## Rb2LiTaO4 (I-4)
r²SCAN+rVV10, under hydrostatic pressure results
bulk modulus under hydrostatic pressure: 42 GPa

## NiTeO4 (I41md, No. 109)
r²SCAN+U results
energy of formation: -1.18 eV/atom

## GdZrSb (I4/mmm)
DFT (r2SCAN) results
density: 7.92 g/cm³
cohesive energy: 5.01 eV/atom
states at Fermi level: 0.84 per eV per atom

## NaGe2N3 (Cc, No. 9)
DFT (r2SCAN) results
density: 4.82 g/cm³
cohesive energy: 4.09 eV/atom

## Ba4CaTl2Sb (I4/mcm, No. 140)
r²SCAN+rVV10 results
largest atomic moment: 0.14 μB
magnetisation: 0.04 T
size of the spin polarisation at Fermi level: 99 %
lead of parallel spins over the best other order: 61.4 meV per magnetic atom

## La2CuCoO6 (R-3, No. 148)
DFT (r2SCAN) results
volume: 11.4 Å³/atom

## PaRh6GeAs3 (P-6m2, No. 187)
DFT (r2SCAN) results
energy of formation: -0.69 eV/atom

## double perovskite Ca2FeSbO6
constrained RPA (on PBEsol's bands without spin) results
repulsion U in the frontier d bands by constrained RPA: 3.3 eV
Hund's coupling J in the frontier d bands by constrained RPA: 0.43 eV
ratio U/W of the frontier d bands by constrained RPA: 1.57
ratio of the cost of moving an electron between two ions to its orbitals' spread by hopping: 4.27

## HfTaFe3Be (P-3m1)
DFT (r2SCAN) results
density: 11.26 g/cm³
energy above competing phases: 45 meV/atom
cohesive energy: 5.53 eV/atom
states at Fermi level: 0.72 per eV per atom

## CsCl-type UAs
DFT-PBE results
largest atomic moment: 2.35 μB
magnetisation: 0.76 T
size of the spin polarisation at Fermi level: 76 %
lead of parallel spins over the best other order: 124 meV per magnetic atom
measured: UAs (Fm-3m): ordered moment = 2.2 μB (for U)

## SmAuAs2 (Pnma)
DFT (r2SCAN) results
remark: 4f moments left out
net moment: 0.00 μB/atom

## CsNiCoF7 (P4mm, No. 99)
r²SCAN+U results
volume: 14.8 Å³/atom

## CaMgSn (F-43m, No. 216)
r²SCANh results
energy of formation: -0.57 eV/atom

## Be2BO2N (R3m, No. 160)
DFT-PBE results
density: 3.13 g/cm³
cohesive energy: 6.35 eV/atom

## CsCd4As3 (P4/mmm, No. 123)
r²SCAN+rVV10 results
density: 6.14 g/cm³
energy above competing phases: -12 meV/atom
cohesive energy: 2.27 eV/atom

## GdPtGe2 (Immm, No. 71)
DFT (r2SCAN) results
net moment: 0.00 μB/atom

## TlBi(SeO3)2 (P-3m1, No. 164)
hybrid DFT (HSE06) results
calculated band gap: 3.05 eV

## Li9Mn2P4Cl (I4/m), double counting: following, kelvin: 600
PBEsol+DMFT at 600 K results
magnetic ions' share of the states at the poorer edge of the gap by DMFT, taken as 0 if there is no gap or a wide band sets it: 14 %

## Fe2CoGe (F-43m, No. 216)
DFT-PBE results
net moment: 1.27 μB/atom
measured: saturation moment per atom = 1.35 μB (polycrystal, 5 K, SQUID magnetometry at 5 T)

## NaAg2MoF6 (Fm-3m, No. 225)
r²SCAN+U results
remark: the magnetic order is undecided
largest atomic moment: 1.71 μB
magnetisation: 0.24 T
lead of parallel spins over the best other order: 0.0 meV per magnetic atom

## Th7Fe3 (P63mc, No. 186), compare: elements
DFT-PBEsol results
volume in PBEsol: 23.92 Å³ per atom
formation energy in PBEsol: -0.123 eV per atom
largest moment on an atom in PBEsol: 0.00 μB

## Sr2MgWO6 (P21/c, No. 14)
DFT (r2SCAN) results
density: 6.43 g/cm³
cohesive energy: 6.05 eV/atom

## TiICl2 (P1, No. 1)
r²SCAN+U results
density: 3.21 g/cm³
energy above competing phases: 14 meV/atom

## Sr4FeSnO8 (P4/mmm)
DFT (r2SCAN) results
volume: 14.0 Å³/atom

## LaNi2AsN (Cmcm, No. 63)
DFT (r2SCAN) results
density: 7.87 g/cm³
energy above competing phases: -15 meV/atom
cohesive energy: 5.01 eV/atom
states at Fermi level: 0.70 per eV per atom

## Cr2VWO8 (Imm2, No. 44)
r²SCAN+U results
largest atomic moment: 2.40 μB
magnetisation: 0.66 T
lead of parallel spins over the best other order: 6.8 meV per magnetic atom

## LuMoO4(IO3) (P3, No. 143)
r²SCAN+D4 results
calculated least direct gap: 4.34 eV

## Ag2CO3 (C2/m, No. 12)
optB86b-vdW results
net moment: 0.00 μB/atom

## BaNdMo2O6 (P4/mmm, No. 123)
DFT-PBE results
volume: 13.2 Å³/atom

## SrBiO2Cl (C2/m, No. 12)
r²SCAN+rVV10 results
calculated least direct gap: 3.96 eV
measured: SrBiO2Cl (Cmcm): band gap = 3.5 eV (powder)

## NH4Br (P4/nmm, No. 129)
DFT-PBE results
density: 2.13 g/cm³
energy above competing phases: -239 meV/atom
cohesive energy: 3.16 eV/atom
measured: NH4Br (solid, Pm-3m): density = 2429 kg/m³, or 2.429 g/cm³ (293 K)

## ZnMnGeO4 (Pnma, No. 62)
r²SCAN+U results
volume: 11.8 Å³/atom